DFT (r2SCAN) predicts that K4RuO5 (#5) has a minimum Ru–O interatomic distance of 1.79 Å and a minimum K–O interatomic distance of 2.55 Å.

DFT (r2SCAN) gives HfMnAl2 (#63) a Fermi-level DOS including spin-orbit effects of 0.27 per eV per atom and a cohesive energy Ec including the spin-orbit interaction of 4.47 eV per atom.

r2SCAN+rVV10 predicts that BaBi2Te4 (#63) has a barium electric field gradient (Vzz) of 6.96 ×10²¹ V/m², a Ba-site field-gradient asymmetry parameter of 0.20, an unsigned quadrupole coupling constant (QCC) of Ba of 39.7 MHz, a highest Ba NQR frequency of 20.0 MHz, a bismuth electric field gradient (Vzz) of -13.4 ×10²¹ V/m² and a Bi-site field-gradient asymmetry parameter of 0.04.

DFT (r2SCAN) predicts that Na3ZnF6 (#14) has a theoretical band gap of 0.07 eV.

r2SCAN+rVV10 gives C10H11ClN2OS (#2) an E above hull of 215 meV per atom, a cohesive energy of 4.77 eV per atom and a crystallographic density Dx of 1.51 g/cm^3.

r2SCAN+U gives Ba2NiReO6 (#225) a L* (CIELAB colour) of 49, a redness (a*) of -2, a b* of -5 and a C* (CIELAB color) of 5.

r2SCAN+rVV10 predicts that Ba2RhSn (#160) has a 5d-projected local density of states at the Fermi level per eV per barium atom of 0.69, a 4d-projected local density of states at the Fermi level per eV per rhodium atom of 0.94, a 5s-projected local density of states at the Fermi level per eV per tin atom of 0.045 and a 5p-projected local density of states at the Fermi level per eV per tin atom of 0.88.

r2SCAN+rVV10 gives TlLaTeSe (R3m) an energy separation between the two highest valence bands of 0.73 eV.

DFT (r2SCAN) predicts that Ca3ZnGa3Ge2 (#189) has an ωp of 3.47 eV, a vF,rms of 5.77 ×10⁵ m/s, a figure of merit ρ0λ of 25.4 ×10⁻¹⁶ Ω m², a ħω_p,min of 3.33 eV, a largest intraband plasma frequency of 3.74 eV and a ρλ product along the best axis of 22.3 ×10⁻¹⁶ Ω m².

r2SCAN+rVV10 shifted to the HSE06 gap predicts that PtCr2O8 (#12) has a theoretical absorption edge offset above Eg of 0.39 eV, an optical absorption edge at 10 μm⁻¹ (direct transitions only) of 3.23 eV, an absorption coefficient at 589 nm from direct transitions of 0.00 per μm and a photovoltaic efficiency limit of a 0.5 μm film from direct optical transitions of 10.3 %.

DFT (r2SCAN) gives FePd12Sn3 (#123) a Fermi-level DOS including spin-orbit effects of 0.42 per eV per atom.

DFT (r2SCAN) predicts that K2Co3S4 (Fddd) has a formation energy from the elements of -0.81 eV per atom.

DFT (r2SCAN) predicts that HfMnFe (#74) has an electron occupation of the 5d subshell per hafnium atom of 3.2, an occupied Hf 5d band centre relative to EF of -1.99 eV, an electron occupation of the 3d subshell per manganese atom of 5.8, an occupied Mn 3d band centre relative to EF of -1.80 eV, an electron occupation of the 3d subshell per iron atom of 6.8 and an occupied Fe 3d band centre relative to EF of -1.93 eV.

DFT (r2SCAN) predicts that Ce3PuO8 (#166) has an effective mass of electrons of 14.00 mₑ.

DFT (r2SCAN) predicts that Cu3Bi (#221) has a bare conduction-electron plasma energy Ep of 7.97 eV, a lowest volume plasmon energy Ep of 14.79 eV, a localized surface plasmon resonance quality factor −ε1/ε2 at 633 nm of 0.19, a total solar absorptance of an opaque surface of 29 %, a light transmittance τv of a 10 nm layer of 20 % and a mean ε2 over 800–2500 nm (interband only, no Drude term) of 14.

Experiment gives LaPO4 (P21/c) a bulk modulus of 125 GPa (single crystal, high-pressure single-crystal X-ray diffraction). DFT (r2SCAN) gives LaPO4 (lanthanum orthophosphate) (#63) a pressure derivative of the band gap of 65.3 meV/GPa, a theoretical band gap volume deformation potential of -6.76 eV, a theoretical V(∂Eg^dir/∂V) of -6.71 eV and a bulk modulus of 104 GPa.